Calculated properties

When a (112̄0)-oriented surface of indium cadmium titanium chloride (InCdTiCl₆) (P312) (13.2 Å film) is calculated with HSEsol, the calculated electronic band gap is 2.55 eV.

We ran BLYP on titanium manganese oxide (TiMnO₄) (I4̄m2) and found that its maximum spin magnetic moment on a single atom is 2.649 μ_B.

When TaHfS₂Se₂ (Cm) is calculated with HSEsol, the calculated electronic band gap is 0.00 eV.

We ran GAM on magnesium cadmium tin fluoride (MgCdSn₂F₁₂) (I4/mmm) (remark: doubtful: the cell and its end members may not have kept one structure) and found that its energy relative to the composition-weighted average of MgSnF₆ and CdSnF₆ in their P4/mmm forms is -12.56 meV per atom.

In experiments on Ca3MnNiO6 (R-3c), the ordered moment is 2.2 μB (for Mn, neutron powder diffraction). When calcium manganese nickel oxide (Ca₃MnNiO₆) (R3̄c) is calculated with HSEsol (remark: not the ground state), the calculated widest band gap in the vicinity of the Fermi level is 4.052 eV, the calculated HOMO-LUMO gap is 4.052 eV and the maximum spin magnetic moment on a single atom is 2.712 μ_B.

We ran SevenNet-l3i5 (machine-learned potential) on a (101̄0)-oriented surface of La-Rh-Sn compound LaRhSn (P6̄2m) (6.4 Å film) and found that its surface energy is 0.72 J/m^2.

We ran HSE06 on the Zr_Ti defect in TiHf₂GeO₈ (Pmmm) (1 in 4) and found that its energy of substitution is -0.97 eV.

We ran HSE06 on the (010) surface of CoPdAu2Sn4 (C2/m) (8.3 Å film) and found that its DOS near EF (about ±0.2 eV) is 0.475 states/eV per atom.